First-principles data

formula; symmetry; theory; remark; heat of formation [eV/atom]; observed
ZrSi3O8; P3m1, trigonal; PBE; doubtful: it includes the strain energy of another functional's geometry; -2.86; -
La2RuInO6; Fm-3m, cubic; SevenNet-l3i5 (machine-learned potential); -; -2.06; -
In2GaP2As; Cm, monoclinic; r²SCAN+rVV10; doubtful: it includes the strain energy of another functional's geometry; -0.34; -
CaSrHf2O6; P4/mmm; PBEsol; -; -3.41; -
AgInTe2; R-3m, rhombohedral; PET-OMat-S (machine-learned potential); -; -0.19; AgInTe2 (I-42d): formation enthalpy -115.1 kJ/mol (powder, 298 K, solid-state EMF at 420-489 K)
CuPSe2; R3m, rhombohedral; PBEsol; doubtful: it includes the strain energy of another functional's geometry; 0.04; -
ordered Sn0.5Ge0.25Si0.25Se2; Cmm2, orthorhombic; MACE-MPA-0 (machine-learned potential); -; -0.07; -
MoIr; P-3m1; rSCAN; -; 0.11; -